Computed values

Formula; Symmetry; System; Method; Result; experimental value
CoRuSi4; R-3m, no. 166; pressurized to 8 GPa; vdW-DF-cx; density of states within about 0.4 eV of the Fermi level 0.373 states/eV per atom; -
SnSi2; P6/mmm; -; PW91; volume 21 Å³/atom; -
ClMg2P; P-6m2, no. 187; -; hybrid DFT (HSE06); computed smallest direct gap 2.041 eV; -
F6HfZn; Fm-3m, no. 225; (110) biaxial strain, ε∥ = -3.6%, ε⊥ = 0; DFT (PBEsol); "energy relative to the unstrained cell 29.16 meV/atom; mean in-plane stress, positive in tension -8.935 GPa"; -
ordered K0.5Li0.5NbO3; R3, no. 146; (0001) biaxial strain, ε = -1%; DFT (PBE); "lattice constant a 5.303 Å; lattice constant c 18.94 Å; density 3.540 g/cm³; mean distance to the nearest neighbour 1.984 Å; shortest distance from K to its first shell of neighbours 2.709 Å; longest distance from K to its first shell of neighbours 2.854 Å"; -
ordered Ta1.5Nb0.5O5; Pm, no. 6; -; DFT (PBE); volume 14 Å³/atom; -
ordered YTa0.5Nb0.5O4; P-4m2, no. 115; (100) biaxial strain, ε = -0.5%; DFT (PBEsol); computed smallest direct gap 2.390 eV; -
alumina; Pnma, no. 62; -; DFT (PBE); computed smallest direct gap 4.320 eV; Al2O3 (α, R-3c): band gap 8.8 eV (direct)
CaHBO3; P21/c; -2% biaxial strain in the (001) plane; HSE06@PBE; computed smallest direct gap 6.755 eV; -
B20 ruthenium monosilicide; -; -; DFT (PBE); computed band gap 0.2 eV; band gap 0.26 eV (electrical transport)
rutile hafnium oxide; P42/mnm, no. 136; -; DFT (PBE); energy relative to the P21/c structure 23.78 meV/atom; -
Au3Cu5Sn8; Pm, no. 6; -; WC; computed band gap 0.0 eV; -